When MgZnGeO4 (I2_12_12_1, #24) (+1.2% uniaxial strain along [010]) is calculated with PBE, the cell volume per atom is 13 Å^3/atom. Experimentally, Si3N4 (P63/m) at ambient pressure has a volume of 10.40 Å³/atom (295 K, diffraction). When Si3N4 (P63/m) (at 20 GPa, started as P63) is calculated with PBE, the cell volume per atom is 10 Å^3/atom. We ran r2SCAN on GeSiO4 (P-6m2, #187) (at 8 GPa) and found that its electron effective mass is 0.57 m_e. When Pb2SnSeTe2 (P-3m1) is calculated with HSEsol, the computed energy gap is 0.7 eV. We ran r2SCAN on Pb2Si6CGe7 (P3m1, #156) and found that its cell volume per atom is 22 Å^3/atom. We ran PBEsol on Mn2ZrTiO6 (R3, #146) (+0.5% uniaxial strain along [1-100]) and found that its c lattice constant is 14.12 angstrom, its mass density is 5.108 g/cm3, its mean nearest-neighbor separation is 1.984 angstrom, its shortest center-to-vertex distance in the Mn coordination polyhedron is 2.046 angstrom, its longest Mn–neighbour distance in the first coordination sphere is 2.293 angstrom and its mean transverse normal strain is -0.179 %. When AlBN2 (P3m1, #156) (+4.5% biaxial strain in the (0001) plane) is calculated with PBEsol, the ε(0) is 14. Measurements on unstrained Tl2SiF6 (Fm-3m) find a refractive index of 1.546 (powder, at 589 nm, grain immersion in white light). We ran PBEsol on Tl2SiF6 (Fm-3m, #225) (-2% biaxial strain in the (111) plane) and found that its lowest ω_opt(Γ) (< 0 if imaginary) is 43.46 cm⁻¹, its one-third of the trace of the high-frequency dielectric tensor is 2.682, its directionally averaged long-wavelength refractive index is 1.638 and its birefringence (n_e − n_o) is -0.004.